GeSi2 (P3m1) | GFN1-xTB (tight binding) | volume 23 Å3/atom
CdGa4Bi4Te (R3m) | HSE06 | volume 33 Å3/atom
WNi2Pd2 (Cm) | r²SCAN | volume 13 Å3/atom
RuNi2AgAl4 (P4/mmm) | GGA-PBEsol | volume 13 Å3/atom
LaCoAl5 (P4/mmm) | MACE-MPA-0 (machine-learned potential) | volume 18 Å3/atom
B5N2P2As (Cm) | HISS | volume 9 Å3/atom
TaCuAl (Imma) | MACE-MPA-0 (machine-learned potential) | volume 14 Å3/atom
MgSiO3 (R32), at 8 GPa | GGA-PBEsol | volume 8 Å3/atom; vs experiment: MgSiO3 (Pbca) at ambient pressure: volume 10.39 Å³/atom (diffraction)
Sc2CuGa3 (P3m1) | r²SCAN | volume 17 Å3/atom
Ta2Co2Ir3Rh (Fmmm) | HSE06 | volume 14 Å3/atom
Nb6InSn (Pm-3) | GGA-PBEsol | volume 18 Å3/atom
LaYInZn (F-43m) | HSE06 | volume 27 Å3/atom
La2Y2PSbBi2 (P2/m), -2.4% biaxial strain in the (100) plane | HSE06 | volume 30 Å3/atom
ZrInSe (P4/nmm) | PET-OMat-S (machine-learned potential) | volume 22 Å3/atom
DyCoSi (P4/nmm) | PET-OMat-S (machine-learned potential) | volume 17 Å3/atom; vs experiment: DyCoSi (Pnma): volume 16.86 Å³/atom (diffraction)
Sn6Se2Te3S (C2) | SevenNet-l3i5 (machine-learned potential) | volume 30 Å3/atom
NaAlH2 (Cmcm) | r²SCAN | volume 15 Å3/atom
C49 TiSi2 (Cmcm), -1% biaxial strain in the (100) plane | HSE06 | volume 14 Å3/atom; vs experiment: unstrained TiSi2 (Fddd): volume 14.14 Å³/atom (diffraction)
Ge5Sn3 (P-4m2) | r²SCAN | volume 27 Å3/atom
Sn3NiN (Cmcm) | PET-OMat-S (machine-learned potential) | volume 18 Å3/atom
Y2Sc3AgSe8 (R3m) | MACE-MPA-0 (machine-learned potential) | volume 27 Å3/atom
BaSrSn (F-43m) | GGA-PBEsol | volume 45 Å3/atom
CaClI (C2/m) | rVV10 | volume 34 Å3/atom
CdZn3GeO6 (R3m) | PBEsol0+SOC | volume 11 Å3/atom
Ti2Sn (P63/mmc), -1.5% biaxial strain in the (0001) plane | LDA | volume 17 Å3/atom; vs experiment: unstrained Ti2Sn (P63/mmc): volume 17.81 Å³/atom (diffraction)
BaAgSn (P-6m2) | OFR2 | volume 30 Å3/atom
RbK2LaBr6 (R3), +0.5% biaxial strain in the (0001) plane | LDA | volume 37 Å3/atom
CdIn2SnAs4 (I-42m) | HISS | volume 28 Å3/atom
InVO4 (I41/a) | r²SCAN | volume 11 Å3/atom; vs experiment: InVO4 (Cmcm): volume 13.53 Å³/atom (diffraction)
Al3GaTe2SeS (Cm) | HSE06+D3(BJ) | volume 26 Å3/atom
CrGeN2 (P63/mmc) | GGA-PBEsol | volume 10 Å3/atom
AuCu2Zn (I-4m2) | LAK | volume 14 Å3/atom